At the DFT-PBEsol level, TiNb5N6 (P-62m) (remark: without LO-TO splitting) shows a highest zone-center phonon of 672 cm⁻¹.

At the DFT-HSE06 level, In2Al4N3P3 (Cm) shows a density of 3.972 g/cm³, a mean distance to the nearest neighbour of 2.059 Å, a lattice constant a of 18.82 Å, a lattice constant b of 3.621 Å, a lattice constant c of 5.797 Å and a β of the conventional cell of 90.59 °.

According to GAM, In2Al5P7 (R3m, No. 160) has a hole mass (harmonic mean over directions) of 0.478 m_e.

At the DFT-HSE06 level, ZnGa2Te4 (P-42m) shows a calculated smallest direct gap of 1.440 eV. Experimentally, ZnGa2Te4 (defect chalcopyrite, I-4) has a band gap of 1.35 eV (298 K, structure uncertain).

According to DFT-PBEsol, Pb2AlTaO6 (Fm-3m, No. 225) has a bulk modulus of 188 GPa.

At the DFT (LDA) level, Y2ScInN4 (P4/mmm, No. 123) shows a lowest optical phonon at the zone centre (negative if imaginary) of -173.9 cm⁻¹.

At the DFT-PBEsol level, Zr4PdAg (P4/mmm) shows a calculated band gap of 0.00 eV.

At the rVV10 level, BiSb3S6 (Pm, No. 6) shows a shear modulus (Hill average) of 16.87 GPa, a Young's modulus (Hill average) of 42.48 GPa and a Poisson's ratio (Hill average) of 0.259.

At the WC level, TaNbWC3 (Fmm2) shows a density of states within about 0.4 eV of the Fermi level of 0.396 states/eV per atom.

According to DFT-HSE06, Ba3Al2MoO9 (P-3m1, No. 164) has a volume of 12.3 Å³ per atom.

According to DFT-r2SCAN, YScAu2Ga2 (P-3m1, No. 164) (using the YScCu2Ga2 cell parameters) has a mean distance to the nearest neighbour of 2.632 Å and a mean distance from the Au site to its 3 nearest neighbours of 2.459 Å.

According to DFT (LDA), Mg2SiGeN4 (Pc) (remark: doubtful: it includes the strain energy of another functional's geometry) has an energy of mixing from MgSiN2 and MgGeN2 in the Pna21 structure of 1.838 meV/atom.

At the WC level, RbK2LaCl6 (R3) shows a calculated band gap of 4.98 eV.

According to DFT-r2SCAN, Sc2Al3 (P4/m) has a volume of 18.6 Å³ per atom.

At the HSE03 level, ZrTa (P4/nmm, No. 129) (remark: without LO-TO splitting) shows a highest zone-center phonon of 179 cm⁻¹.

According to DSH, NiAs-type MgTe (P63/mmc) (+1.5% shear strain between [1-100] and [11-20]) has a calculated smallest direct gap of 2.884 eV. In the lab, unstrained MgTe (F-43m) shows a band gap of 3.5 eV (quoted in the Experimental column of Table 1).

According to DFT (LDA), HfNbPd4 (Pmmm) (on the lattice of TaNbPd4) has a density of states within about 0.2 eV of the Fermi level of 0.627 states/eV per atom.

According to DFT-r2SCAN, In7PAs6 (R3m, No. 160) (uniaxial [11-20] strain of -2%) (remark: without LO-TO splitting) has a highest zone-center phonon of 318 cm⁻¹.

According to DFT-HSE06, Ta2RhAl3 (P63/mmc, No. 194) (remark: without LO-TO splitting) has a highest zone-center phonon of 534 cm⁻¹.

At the PET-OMAD-S (machine-learned potential) level, BaCaCd2Ag2 (P-3m1) shows a shear modulus (Hill average) of 14.19 GPa, a Young's modulus (Hill average) of 37.46 GPa, an elastic constant C11 of 73.30 GPa, an elastic constant C12 of 39.86 GPa, an elastic constant C13 of 21.03 GPa and an elastic constant C33 of 35.10 GPa.

At the HISS level, Ca2ZnHgAs2 (Cm, No. 8) shows a volume of 24.3 Å³ per atom.

According to PBEsol+DMFT, V2Sn (I4/mmm) (at 9 GPa) has a largest lasting moment of a d shell in the paramagnet of 0.207 μB, a largest instantaneous moment of a d shell of 1.902 μB and a mass enhancement of the quasiparticles of 1.320.

According to DFT-r2SCAN, rock-salt AgBr (Fm-3m) has a volume of 24.2 Å³ per atom. In the lab, it shows a volume of 24.07 Å³/atom (diffraction).

According to DFT-PBEsol, TiAuZn2 (Fm-3m) has a density of states within about 0.2 eV of the Fermi level of 0.771 states/eV per atom, a mean Fermi velocity of 2.654 10⁵ m/s, a shear modulus (Hill average) of 44.56 GPa, a Young's modulus (Hill average) of 120.9 GPa, an elastic constant C11 of 165.8 GPa and an elastic constant C12 of 127.5 GPa.